DFT results

* C5 Si5 Sn1 Zr1 (space group P3, no. 143): DFT-PBE formation enthalpy 0.29 eV/atom
* Al3 Pt1 (space group P4/mmm, no. 123), fixed CuAl3 cell: DFT-PBE lowest q = 0 optical phonon frequency ν_opt (minus sign if imaginary) 89.30 1/cm
* cubic Laves phase NaPt2: DFT-PBE (remark: doubtful) electronic DOS in a window of about ±0.2 eV centered on the Fermi energy 0.420 states/eV per atom
* CdZn3Se4 (space group P3m1): HSE06@PBE theoretical electronic band gap 1.62 eV; vs experiment: CdZn3Se4 (alloy, F-43m): band gap = 2.46 eV (film, 15 K, photoluminescence)
* Bi1 Cl12 Cs4 Nb1 (space group P-3m1, no. 164): DFT-HSE06 theoretical smallest direct gap 1.683 eV
* Hf1 S2 Se6 Sn3 (space group P3m1, no. 156), ε_biax = -0.8% in the (0001) plane: HSE06@PBE theoretical electronic band gap 1.14 eV
* Fe13Co3 (space group P4/mmm): DFT-r2SCAN volume per atom 11.5 A^3/atom
* cobalt monosilicide (space group P6_3/mmc, no. 194): DFT-PBEsol volume per atom 12.0 A^3/atom